Simulation summary

Formula & Symmetry & Case & Method & Calculated minimum vertical band gap [eV] & experiment \\
\hline
In3GaTeSe2S & P2/m & - & M06-SX & 1.331 & - \\
chalcopyrite AgGaSe₂ & I-42d, #122 & pressurized to 4 GPa & HSE06 & 1.596 & AgGaSe2 (I-42d) at ambient pressure: band gap = 1.79 eV (single crystal, 80 K, optical absorption edge) \\
Ag2CdSiS2Se2 & C2 & - & B3LYP & 2.147 & - \\
Na2Al2As3 & P21/c & +2.4% biaxial strain in the (010) plane & r²SCAN & 1.551 & - \\